First-principles data

SnPb2SeTe2 (11-20) (P-3m1, No. 164), 8.9 Å film
functional: r2SCAN meta-GGA
surface energy: 0.26 J/m^2

Al2PAs (11-20) (R3m, No. 160), 5.9 Å film
functional: SevenNet-0 (machine-learned potential)
surface energy: 0.71 J/m^2

TaS2 (R-3m, No. 166), 2D slab, 3 layers
functional: GGA-PBE
vacuum work function: 5.17 eV
experiment: TaS2 (P63/mmc): work function 5.6 eV

AuAg (11-20) (R-3m, No. 166), 8.8 Å film
functional: PBE+rVV10L
vacuum work function: 4.59 eV

RuIr (P4/mmm), (110) surface, 7.6 Å film
functional: PET-OMat-S (machine-learned potential)
surface energy: 3.09 J/m^2

TiGeO4 (010) (Cmmm, No. 65), 13.0 Å film
functional: GGA-PBE
conduction band minimum below the vacuum level: 6.38 eV

NaMg4Sc (F-43m)
functional: GGA-PBE
mean density of states in a window of roughly ±0.4 eV centred on EF: 0.784 states/eV per atom

alpha-SnO (P4/nmm), sheet, 2 layers
functional: PBE+D3(BJ)
cleavage energy: 0.57 J/m^2

RuSeTe (Pmn21), (100) surface, 5.9 Å film
functional: GGA-PBE
average nearest-neighbor distance: 2.461 Å
z_max − z_min of the slab's atomic positions: 4.094 Å
separation of the closest pair of atoms: 2.353 Å

BaS2 (C2/c)
functional: GW (G0W0@PBE)
calculated band-gap energy: 3.23 eV
experiment: BaS2 (C2/c): band gap 2.72 eV (nanostructure, diffuse reflectance)

CdHg4S5 (100) (Imm2, No. 44), 6.2 Å film
functional: HSE06 hybrid DFT
calculated band-gap energy: 1.89 eV

hexagonal diamond Si
functional: GGA-PBEsol
calculated band-gap energy: 0.29 eV
experiment: band gap 1.2 eV (4-layer polytype, optical transmission)

InAlAsP (Pmm2, No. 25), Vac(As)^0 center, 32-atom cell
functional: r2SCAN meta-GGA
largest local magnetic moment (spin contribution): 0.061 μ_B

3R-NbS2, 2D slab, 1 layer
functional: optB88-vdW
vacuum work function: 6.30 eV

LaCu2Si2 (100) (I4/mmm, No. 139), 6.2 Å film
functional: GGA-PBE
remark: doubtful
mean density of states in a window of roughly ±0.2 eV centred on EF: 0.609 states/eV per atom

PbSi2C2Sn (Cm, No. 8)
functional: GGA-PBE
V/N: 19.1 Å^3/atom

ZrPtSi (F-43m)
functional: HSE06@PBE
calculated minimum direct band gap: 2.392 eV

K2Ag2TiTe4 (P42/mcm, No. 132)
functional: GGA-PBEsol
formation energy per atom: -0.66 eV atom⁻¹

CuAu-ordered GaAlN2 (P-4m2), P substituting for N, 1 in 16
functional: GGA-PBE
ΔE_sub: 2.72 eV

TiPtSiGe (Pmn21, No. 31)
functional: WC
calculated band-gap energy: 0.00 eV

In2Ga2SSe3 (Cm, No. 8)
functional: PBE0@PBE
calculated minimum direct band gap: 1.864 eV

Al2GaP3 (Cmc21, No. 36)
functional: GGA-PBE
maximum phonon frequency at Γ (simulation cell): 428.4 cm^-1
mixing energy relative to GaP and AlP in the P63mc structure: 2.618 meV/atom

FeCoNi (P3m1, No. 156)
functional: rev-vdW-DF2
remark: doubtful: it includes the strain energy of another functional's geometry
formation energy per atom: 0.04 eV atom⁻¹

InAlSbAs (11-20) (P3m1, No. 156), 19.7 Å film
functional: GGA-PBE
average nearest-neighbor distance: 2.575 Å
z_max − z_min of the slab's atomic positions: 18.07 Å
separation of the closest pair of atoms: 2.427 Å

Hf3TiO8 (Fmm2), Zr substituting for Hf (4-fold site), 1 in 6
functional: GGA-PBEsol
unit cell dimension a: 7.072 Å
b lattice parameter: 7.046 Å
length of lattice vector c: 10.31 Å
average of the 4 shortest interatomic distances from the doping site: 2.050 Å
per-atom volume change ΔV/V0: 0.417 %

skippenite (Bi2Se2Te) (R-3m)
functional: PET-MAD-S 1.6+D3(BJ) (machine-learned potential)
V/N: 30.7 Å^3/atom
experiment: volume 29.43 Å³/atom (diffraction)

Na2SeO4 (Fddd, No. 70), Na(i)^0 center, 28-atom cell, from the pure elements
functional: PET-OMat-S+D3(BJ) (machine-learned potential)
defect formation enthalpy ΔHf: -0.20 eV

B1 CaO (001), 7.2 Å film
functional: r2SCAN meta-GGA
ionization energy: 4.23 eV

Ca2SnGe (010) (Amm2, No. 38), 7.0 Å film
functional: PET-OMAD-S (machine-learned potential)
surface energy: 0.83 J/m^2

3R-MoSSe (R3m, No. 160), 2D slab, 1 layer
functional: PBE+D3(BJ)
formation energy per atom: -0.74 eV atom⁻¹

Sc5InN6 (C2/m, No. 12)
functional: PET-OMAD-S+D3(BJ) (machine-learned potential)
V/N: 11.1 Å^3/atom

VSnH (11-20) (P-6m2, No. 187), 6.5 Å film
functional: MACE-MPA-0 (machine-learned potential)
surface energy: 0.96 J/m^2